DFT results

K3NaCl4 (P4/mbm)
functional: DFT-r2SCAN
average volume per atom: 29 Å³ per atom

K2GaAlTe4 (C2)
functional: r2SCAN+rVV10
average volume per atom: 35 Å³ per atom

Ca2In (Pnma)
functional: r2SCAN+rVV10
average volume per atom: 32 Å³ per atom
measured: volume 32.53 Å³/atom (diffraction)

ZrSCl6 (P-1)
functional: r2SCAN+rVV10
average volume per atom: 28 Å³ per atom

NaZnMoO4(OH) (Pnma)
functional: r2SCAN+rVV10
average volume per atom: 12 Å³ per atom
measured: volume 12.46 Å³/atom (diffraction)

AcRu2Si2 (I4/mmm)
functional: DFT-r2SCAN
average volume per atom: 19 Å³ per atom

IBr (Cmcm)
functional: r2SCAN+rVV10
average volume per atom: 36 Å³ per atom

BiHfSbO6 (P312)
functional: DFT-r2SCAN
average volume per atom: 14 Å³ per atom

ScVB4 (Immm)
functional: DFT-r2SCAN
average volume per atom: 9 Å³ per atom

Sc2ZrO5 (P-1)
functional: DFT (LDA)
average volume per atom: 11 Å³ per atom

IrO3 (Cmcm)
functional: HSE06+D3
average volume per atom: 12 Å³ per atom

SrCeV2O8 (I-4m2)
functional: DFT-r2SCAN
average volume per atom: 14 Å³ per atom

tetragonal double perovskite Sr2CdWO6
functional: DFT-HSE06
average volume per atom: 14 Å³ per atom

Th3PtCd5 (P-62m)
functional: DFT-PBEsol
average volume per atom: 24 Å³ per atom

LiSmSe2 (R-3m)
functional: r2SCAN+rVV10
average volume per atom: 24 Å³ per atom

Ca2MgCd (P4/mmm)
functional: DFT-r2SCAN
average volume per atom: 29 Å³ per atom